DFT results

Measurements on CeWO4Cl (Pc) find a volume of 15.78 Å³/atom (298 K, diffraction). CeWO4Cl (Pc, #7) was studied in HSEsol, where its V/N equals 15 Å³/atom.
As measured, Li2CdGeS4 (Pmn21) has an optical gap of 3.1 eV (diffuse-reflectance spectroscopy). Within rVV10, wurtz-stannite Li2CdGeS4 is found to have a computed band gap E_g of 2.0 eV.